Calculated properties

compound	space group	case	theory	remark	result	expt.
delafossite CuScO2	R-3m, no. 166	-	B1WC	-	computed largest energy gap near the Fermi level 3.549 eV; computed gap between the highest occupied and lowest unoccupied levels 3.549 eV	optical gap = 3.88 eV (3-layer polytype, powder, UV-vis absorption spectra)
TiGeO4	Pmmm, no. 47	N atom occupying an O lattice site (next to 1 Ge and 2 Ti), 1 in 24	HSE	-	computed largest energy gap near the Fermi level 2.614 eV; computed gap between the highest occupied and lowest unoccupied levels 2.614 eV; net μ_spin per cell 1 μB; maximum local spin moment 0.690 μB	-
Zn2HgTe3	Cm, no. 8	-	HSE	-	computed largest energy gap near the Fermi level 1.302 eV; computed gap between the highest occupied and lowest unoccupied levels 1.302 eV	-
Ba4PI5	P-1, no. 2	Se atom occupying an I lattice site (site 3 of 3), 1 in 15	GGA-PBEsol	-	computed largest energy gap near the Fermi level 1.443 eV; computed gap between the highest occupied and lowest unoccupied levels 0.029 eV	-
Sr2SnO4	P42/ncm	-	BLYP+D3(BJ)	-	computed largest energy gap near the Fermi level 2.917 eV; computed gap between the highest occupied and lowest unoccupied levels 2.917 eV	Sr2SnO4 (Cmce): optical gap = 4.6 eV (roughly, at an unstated temperature, by optical absorption)
In6Al2P5As3	P1	-	HSE	-	computed largest energy gap near the Fermi level 1.442 eV; computed gap between the highest occupied and lowest unoccupied levels 1.442 eV	-
Zn2Cd2Mg3O7	Cm, no. 8	Ag atom occupying a Zn lattice site (site 1 of 2), 1 in 6	HSE	doubtful	computed largest energy gap near the Fermi level 1.164 eV	-
Cu2HgSiS2Se2	Fmm2	In substituting for Si, 1 in 4	r2SCAN+rVV10	-	computed largest energy gap near the Fermi level 0.475 eV; computed gap between the highest occupied and lowest unoccupied levels 0.000 eV	-
ordered In0.5Ga0.5P	P-4m2, no. 115	neutral antisite P on the In sublattice (site 1 of 2), 32-atom cell	LDA	doubtful: the cell, or its vacuum, may be too small for this result	computed largest energy gap near the Fermi level 0.316 eV; computed gap between the highest occupied and lowest unoccupied levels 0.316 eV	undoped In0.5Ga0.5P (alloy, F-43m): band gap = 1.9 eV (295 K)
MoSrO4	C2/c, no. 15	Au atom occupying a Mo lattice site, 1 in 4	optB88-vdW	doubtful	computed largest energy gap near the Fermi level 1.216 eV	-
CaWO4	I41/a	Sn substituting for Ca, 25% Sn	r2SCANh	-	computed largest energy gap near the Fermi level 3.745 eV; computed gap between the highest occupied and lowest unoccupied levels 3.745 eV	-
Mn3Si2Te6	P-31c, no. 163	neutral Te monovacancy, 44-atom cell	HISS	not the ground state	computed largest energy gap near the Fermi level 1.342 eV; computed gap between the highest occupied and lowest unoccupied levels 1.342 eV; net μ_spin per cell 60 μB; maximum local spin moment 4.741 μB	-
Zn3Rb2S4	Ibam, no. 72	Sb atom occupying a S lattice site, 1 in 16	M08-SO	doubtful	computed largest energy gap near the Fermi level 3.601 eV	-
ordered In0.75Al0.25As0.5Sb0.5	Cm, no. 8	Si atom occupying a Sb lattice site (site 1 of 4), 1 in 8	HSE	-	computed largest energy gap near the Fermi level 0.251 eV; computed gap between the highest occupied and lowest unoccupied levels 0.000 eV	-
SiO2	P1, no. 1	neutral C interstitial, 24-atom cell	HSE	doubtful	computed largest energy gap near the Fermi level 3.438 eV	undoped SiO2 (phase not stated): band gap = 9.0 eV (indirect)
ordered Cd0.25Zn0.75O	Pmn21, no. 31	Br atom occupying an O lattice site (site 1 of 3), 1 in 16	HSE	-	computed largest energy gap near the Fermi level 1.790 eV; computed gap between the highest occupied and lowest unoccupied levels 0.000 eV	Cd0.25Zn0.75O (alloy, P63mc): band gap = 2.46 eV (film, near-band-edge luminescence)
chalcopyrite InAgS2	I-42d, no. 122	Re atom occupying an In lattice site, 1 in 8	TASK	-	computed largest energy gap near the Fermi level 0.884 eV; computed gap between the highest occupied and lowest unoccupied levels 0.483 eV	undoped InAgS2 (chalcopyrite, I-42d): band gap = 1.9 eV (298 K, low-temperature form)
ordered Ge0.75Si0.25C	Cm, no. 8	Sn atom occupying a C lattice site (site 3 of 3), 1 in 16	B1WC	doubtful: the k-mesh, or the interpolation on it, may be too coarse	computed largest energy gap near the Fermi level 0.368 eV; computed gap between the highest occupied and lowest unoccupied levels 0.368 eV	-
CuLaS2	P21/c, no. 14	Se atom occupying a S lattice site (3-fold site), 1 in 16	HSE	-	computed largest energy gap near the Fermi level 2.117 eV; computed gap between the highest occupied and lowest unoccupied levels 2.117 eV	-
Bi2Sr3	R-3c, no. 167	neutral H interstitial, 30-atom cell	HSE	doubtful	computed largest energy gap near the Fermi level 0.506 eV	-
CaAsSe3	P1, no. 1	Sr atom occupying a Ca lattice site (next to 7 Se), 25% Sr	HSE	-	computed largest energy gap near the Fermi level 1.907 eV; computed gap between the highest occupied and lowest unoccupied levels 1.907 eV	-
Li3ClI2	Imm2, no. 44	-	HSE	-	computed largest energy gap near the Fermi level 5.166 eV; computed gap between the highest occupied and lowest unoccupied levels 5.166 eV	-
Zn2CdMg3Se6	Cm, no. 8	neutral F interstitial, 36-atom cell	r2SCAN+rVV10	-	computed largest energy gap near the Fermi level 2.114 eV; computed gap between the highest occupied and lowest unoccupied levels 0.000 eV	-
ZnCd5Se6	P1, no. 1	neutral Se monovacancy (site 5 of 6), 24-atom cell	rSCAN	-	computed largest energy gap near the Fermi level 1.494 eV; computed gap between the highest occupied and lowest unoccupied levels 1.494 eV	-